Within DFT-PBE, orthorhombic YSc2N3 (Immm) is found to have a lattice parameter along the a axis of 3.280 Å, a unit cell dimension b of 4.675 Å, a lattice parameter c of 9.867 Å, a density of 4.847 g/cm^3 and a mean distance to the closest neighbouring atom of 2.276 Å.
Within DFT-r2SCAN, a nanosheet of cadmium bromide (CdBr2) (isotropic in-plane strain of +0.75%) is found to have a calculated direct gap Eg,dir of 3.951 eV.
Within SevenNet-l3i5+D3(BJ) (machine-learned potential), rhombohedral Ga2SeS (R3m) (remark: without LO-TO splitting) is found to have a maximum zone-center phonon frequency (no LO-TO splitting) of 310 1/cm. When GaSe0.5S0.5 (alloy, layered hexagonal, P63/mmc) is measured, the highest zone-centre phonon is 340 cm⁻¹ (Raman spectroscopy).
hexagonal boron nitride was studied in DFT-HSE06, where its calculated direct gap Eg,dir equals 4.767 eV. In experiments on BN (hexagonal (layered), P63/mmc), the smallest direct gap is 6.42 eV (film, 300 K, photocurrent excitation spectroscopy).
AlTa3C2 MAX phase (ε_biax = +1% in the (0001) plane) was studied in PET-OMAD-S (machine-learned potential), where its mean atomic volume equals 13 Å3/atom. Measurements on unstrained AlTa3C2 (P63/mmc) find a volume of 13.32 Å³/atom (293 K, diffraction).
Within HSE06@PBE, tetragonal HZO (HfZrO4) (P-4m2) (ε = +1.6% along [110], all other strain components zero) is found to have a calculated direct gap Eg,dir of 6.228 eV.
hexagonal MoWP2Br2 (P-6m2) was studied in WC, where its DOS near EF (about ±0.2 eV) equals 0.903 states/eV per atom.
MoSn2 (P6222) was studied in DFT (LDA), where its polycrystalline shear modulus in the Voigt-Reuss-Hill approximation equals 83.47 GPa, its Hill Young's modulus EH equals 210.4 GPa, its elastic modulus C11 equals 251.0 GPa, its elastic modulus C12 equals 77.62 GPa and its elastic modulus C13 equals 93.79 GPa.
Within DFT-PBEsol, trigonal AlGa3N4 (P3m1) (+1% [0001] uniaxial strain) is found to have a mean atomic volume of 12 Å3/atom.
Within DFT-PBEsol, MnAu2 (I4/mmm) (-1.5% biaxial strain in the (001) plane) (remark: doubtful) is found to have a lattice parameter c of 8.877 Å and a longest Mn–neighbour distance in the first coordination sphere of 3.026 Å. Experimentally, unstrained MnAu2 (tetragonal, I4/mmm) has a = 3.369, c = 8.756 Å.
InSn5 (F222) was studied in PET-OMat-S (machine-learned potential), where its enthalpy of formation equals 0.0 eV per atom.
orthorhombic Sn2Ag2Li2Sb3As (Fmm2) was studied in DFT-PBEsol, where its DOS near EF (about ±0.2 eV) equals 0.179 states/eV per atom.
Within DFT-r2SCAN, rhombohedral Bi4S3Te3 (R3m) (remark: doubtful: it includes the strain energy of another functional's geometry) is found to have an enthalpy of formation of -0.3 eV per atom.
B5AlSb6 (Cm) was studied in DFT-PBE, where its calculated direct gap Eg,dir equals 0.657 eV.
trigonal Ge3Sn (P3m1) was studied in r2SCAN+D3(BJ), where its calculated E_gap equals 0.0 eV.
monoclinic NbTaN2 (C2) was studied in MACE-MPA-0 (machine-learned potential), where its S-wave velocity of the polycrystalline material equals 3.897 km s⁻¹ and its ΘD (elastic) equals 585.1 K.
Within DFT-PBE, AlH3 (R-3c) (+2% uniaxial strain along [0001]) (remark: doubtful) is found to have a mh* (harmonic average over directions) of 2.448 m₀.
Within MEAM (force field), cubic FeNi3 (Fm-3m) is found to have a total energy with respect to the R-3m structure of 75.81 meV atom⁻¹.
TiVSi2 (Pmmm) was studied in DFT-r2SCAN, where its enthalpy of formation equals -0.4 eV per atom.
trigonal Al3NPSb (P3m1) (-1.5% [11-20] uniaxial strain) was studied in DFT (LDA), where its DOS near EF (about ±0.2 eV) equals 0.243 states/eV per atom, its strain energy Es equals 0.785 meV atom⁻¹ and its uniaxial stress (tension positive) equals -1.016 GPa.
tetragonal Ag2PbO2 (I4_1/amd) was studied in MACE-MPA-0 (machine-learned potential), where its lowest optical-branch frequency at the BZ center (negative for an imaginary mode) equals -188.7 1/cm.
tetragonal Zn3Cd2Eu5 (P4/mmm) was studied in PBE+U, where its lattice parameter along the a axis equals 3.894 Å and its lattice parameter c equals 19.62 Å.
TiS2 (P-3m1) was studied in r2SCAN+rVV10, where its lowest optical-branch frequency at the BZ center (negative for an imaginary mode) equals 136.0 1/cm.
Within DFT-PBEsol, CoPt2NiSi4 (Pm) (-3% biaxial strain in the (010) plane, other dimensions held) (remark: doubtful: the average over energy may be far from the value at the Fermi level itself, and can even change the other way) is found to have a DOS near EF (about ±0.2 eV) of 0.261 states/eV per atom.
tetragonal Ti2SrCaO6 (P4/mmm) was studied in MACE-MPA-0+D3(BJ) (machine-learned potential), where its enthalpy of formation equals -3.4 eV per atom.
VGa3 (Pm-3n) was studied in r2SCAN+rVV10 (remark: not the ground state), where its DOS near EF (about ±0.2 eV) equals 0.541 states/eV per atom, its spin polarization near EF equals 13.68 % and its largest local spin magnetic moment μ_spin equals 2.473 μB.
Ge2In2O5 (P-3m1) was studied in rVV10, where its mean atomic volume equals 14 Å3/atom.
rock-salt tin telluride was studied in DFT-PBEsol, where its mean atomic volume equals 31 Å3/atom. When it is measured, the volume is 31.11 Å³/atom (diffraction).
Mg2Co3Ni3C2 (P-4m2) (+1.5% biaxial strain in the (001) plane) was studied in DFT (LDA), where its DOS near EF (about ±0.2 eV) equals 0.606 states/eV per atom, its strain energy Es equals 6.610 meV atom⁻¹ and its average in-plane stress (tensile positive) equals 6.654 GPa.
monoclinic Gd2EuF8 (C2/m) was studied in PBE+U, where its total magnetic moment per atom equals 1.9 μB/atom.
Within DFT-PBEsol, monoclinic aluminum niobate (shear strain of +1.8% between the [001] and [010] directions) (remark: doubtful) is found to have a CBM effective mass of 1.29 m₀.
Within DFT-PBEsol, fcc titanium is found to have a mean atomic volume of 17 Å3/atom. Measurements on Ti (P63/mmc) find a volume of 17.66 Å³/atom (diffraction).